Task: estimate the DFT (r2SCAN) result for rhombohedral Ti3NbRu (R3m).
Answer: computed bandgap energy 0.00 eV

Q: What does HISS give for InSbS3 (Cmc21) (on the lattice of InSbSe3)?
A: The computed bandgap energy is 1.35 eV.

Q: What does hybrid DFT (HSE06) give for InGa3Ge4O14 (R-3m)?
A: The computed bandgap energy is 2.83 eV.

Q: What does hybrid DFT (HSE06) give for orthorhombic In2Ga2N3As (Pmm2)?
A: The computed bandgap energy is 0.00 eV.

Task: estimate the TASK result for tetragonal ScAl4Sb5 (I-4).
Answer: computed bandgap energy 2.03 eV

Q: What does hybrid DFT (HSE06) give for trigonal Al8P4As3Sb (P3m1) (-1.5% uniaxial strain along [11-20])?
A: The computed bandgap energy is 0.74 eV.

Q: What does DFT (PBEsol) give for 3C-SiC (+0.75% shear strain between [110] and [001])?
A: The computed bandgap energy is 1.20 eV.
In the lab, unstrained SiC (3C, zincblende, F-43m) shows a band gap of 2.4 eV (298 K).

Task: estimate the DD-RSH-CAM result for orthorhombic SrZnO2 (Pnma).
Answer: computed bandgap energy 5.41 eV
Measurements on SrZnO2 (Pnma) find a band gap of 3.95 eV (nanostructure, optical absorption edge).

Q: What does hybrid DFT (HSE06) give for orthorhombic NbVO5 (Ama2)?
A: The computed bandgap energy is 3.49 eV.

Task: estimate the DFT (LDA) result for orthorhombic Ta2ZrMoC4 (Pmmm).
Answer: computed bandgap energy 0.00 eV

Task: estimate the sX-LDA result for B2 CsAu.
Answer: computed bandgap energy 0.58 eV
Measurements on CsAu (Pm-3m) find an optical gap of 2.5 eV (strong excitonic absorption threshold, weaker absorption at lower energies, optical absorption).

Task: estimate the evGW0@r²SCAN result for monoclinic BeAlSiP3 (Cc).
Answer: computed bandgap energy 2.42 eV

Task: estimate the WC result for orthorhombic NiSb2 (Pnnm).
Answer: computed bandgap energy 0.00 eV

Q: What does SCAN+rVV10 give for triclinic NSe2O (P-1) (at 0.5 GPa)?
A: The computed bandgap energy is 0.95 eV.

Task: estimate the LDA+SOC result for tetragonal ordered Sn0.5Ge0.25Si0.25 (P-4m2) (-1.5% biaxial strain in the (001) plane, other dimensions held).
Answer: computed bandgap energy 0.00 eV

Q: What does OFR2 give for Mo2Si3C5 (R3m)?
A: The computed bandgap energy is 0.00 eV.

Task: estimate the r²SCAN+SOC result for Cr3Si-type Nb3Rh (-1% uniaxial strain along [110]).
Answer: computed bandgap energy 0.00 eV
When unstrained Nb3Rh (A15, Pm-3n) is measured, the band gap is 0 eV (a metal, no gap).

Q: What does hybrid DFT (HSE06) give for hexagonal Ca4Nb2O9 (P63/m)?
A: The computed bandgap energy is 5.59 eV.

Task: estimate the optB88-vdW result for monoclinic Li2Tl2SSe3 (C2).
Answer: computed bandgap energy 0.73 eV

Task: estimate the hybrid DFT (HSE06) result for rhombohedral Ag2CdSnBr6 (R3) (on the lattice of Na2CdSnBr6).
Answer: computed bandgap energy 3.03 eV

Task: estimate the DD-r²SCANH result for monoclinic MgSbS2I (C2/m).
Answer: computed bandgap energy 2.26 eV

Q: What does TASK give for cubic BeZn3Te4 (P-43m) (+1.5% biaxial strain in the (111) plane)?
A: The computed bandgap energy is 2.70 eV.

Q: What does B3LYP give for rhombohedral In3Al2P2As3 (R3m) (-0.5% biaxial strain in the (0001) plane)?
A: The computed bandgap energy is 1.23 eV.

Task: estimate the hybrid DFT (HSE06) result for rhombohedral Bi2S3 (R-3c).
Answer: computed bandgap energy 1.54 eV
In experiments on Bi2S3 (orthorhombic, Pnma), the band gap is 1.3 eV.

Q: What does hybrid DFT (HSE06) give for cubic Cd3Te2Cl2 (I213)?
A: The computed bandgap energy is 2.41 eV.

Task: estimate the SG4 result for orthorhombic Ca3GeO (Imma) (remark: doubtful: the gap is so narrow that the bands may be crossed or inverted).
Answer: computed bandgap energy 0.03 eV
Experiment gives it a band gap of 0.8 eV (powder, diffuse reflectance).

Q: What does hybrid DFT (HSE06) give for monoclinic LuScO4 (Cm)?
A: The computed bandgap energy is 5.51 eV.

Q: What does MS2 give for AlN (R3m) (at 2.5 GPa)?
A: The computed bandgap energy is 4.21 eV.
In the lab, AlN (P63mc) at ambient pressure shows a band gap of 6.1 eV.

Q: What does HISS give for NbW2Mo2C5 (P3m1)?
A: The computed bandgap energy is 0.00 eV.

Q: What does HSE06+D3(BJ) give for orthorhombic CdSn3O4 (Amm2) (+2% biaxial strain in the (001) plane) (remark: doubtful)?
A: The computed bandgap energy is 0.72 eV.

Q: What does r²SCAN0 give for tetragonal TiSi2C3 (I-4m2) (-0.75% uniaxial strain along [001])?
A: The computed bandgap energy is 2.57 eV.

Q: What does hybrid DFT (HSE06) give for Cs2TaOF5 (I4mm)?
A: The computed bandgap energy is 6.90 eV.